Simulation summary

* monoclinic AgCuAl₂ in Cm, No. 8: PBEsol mean distance from the Ag site to its 13 nearest neighbours 2.833 Å
* tetragonal SrAuCuSi₂ in I-4m2, No. 119: MS0 volume 18.3 Å³/atom
* orthorhombic ZrMoW₂N₂ in Amm2, No. 38: PBEsol volume 13.0 Å³/atom
* cubic BaF₂ in Fm-3m, No. 225, -3% biaxial strain in the (001) plane: PBEsol (remark: without LO-TO splitting) highest zone-center phonon 265 cm-1 [measured: unstrained BaF2 (fluorite, Fm-3m): highest zone-centre phonon = 240.9 cm⁻¹ (single crystal, 300 K, Raman spectroscopy)]
* tetragonal NaTaN₂ in I-42d, No. 122: PBEsol static dielectric constant 10.5
* cubic SnGe₅N₈ in F-43m, No. 216, -1.6% biaxial strain in the (001) plane: r²SCAN volume 10.3 Å³/atom
* cubic TiFeCoSi in F-43m, No. 216: HSE06 (remark: doubtful) magnetic moment 0.25 μB/atom [measured: saturation moment per atom = 0.3108 μB (magnetometry)]
* AlBr2I in P-1, at 2 GPa: HSE06+D3(BJ) volume 29.7 Å³/atom
* tetragonal Si₅C₃Ge₂ in I-4m2, No. 119: WC formation energy 0.19 eV/atom
* rhombohedral Cu₂SnBr₆ in R-3, No. 148, at 8 GPa: PET-MAD-S 1.6+D3(BJ) (machine-learned potential) volume 21.3 Å³/atom
* tetragonal Ag₂InBSe₄ in I-4, No. 82: r²SCAN formation energy -0.33 eV/atom
* hexagonal Ta₂RhAl₃ in P6₃/mmc, No. 194: SevenNet-l3i5 (machine-learned potential) bulk modulus 164 GPa
* tetragonal MgSnZn₂Te₄ in I-4, No. 82, on the lattice of CdSnZn2Te4: PET-OMAD-S (machine-learned potential) (remark: without LO-TO splitting) highest zone-center phonon 230 cm-1
* cubic CdNbCu₄ in F-43m, No. 216: PBEsol lowest optical phonon at the zone centre (negative if imaginary) 96.09 cm⁻¹
* orthorhombic LaFe₂C₂ in Fmmm, No. 69: LDA density of states within about 0.4 eV of the Fermi level 0.704 states/eV per atom
* β-ZrSi in Cmcm, +1.2% uniaxial strain along [010]: HSE06 volume 17.6 Å³/atom [measured: unstrained ZrSi (Cmcm): volume = 17.49 Å³/atom (diffraction)]
* hexagonal TaTiVN₃ in P-6, No. 174: r²SCAN resistivity at 300 K 32.8 μΩ cm
* orthorhombic ScTiNO₂ in I2₁2₁2₁, No. 24: HLE17 computed band gap 1.59 eV
* trigonal Tl₃Ga₃S₃Te₂Se in P31m, No. 157: r²SCAN (remark: doubtful: it includes the strain energy of another functional's geometry) formation energy -0.33 eV/atom
* monoclinic C₂F₆S in P2₁/m, No. 11: PET-MAD-S 1.6+D3(BJ) (machine-learned potential) volume 13.5 Å³/atom
* triclinic Si₅Ge₃ in P1, No. 1: r²SCAN density of states within about 0.2 eV of the Fermi level 0.064 states/eV per atom
* tetragonal YTeCl in P4/nmm, No. 129: vdW-DF2 lowest optical phonon at the zone centre (negative if imaginary) 69.38 cm⁻¹
* tetragonal TiGeAs in I4mm, No. 107: optB88-vdW (remark: without LO-TO splitting) highest zone-center phonon 229 cm-1
* hexagonal SnHgSe₂ in P6₃mc, No. 186: r2SCAN+rVV10 volume 29.2 Å³/atom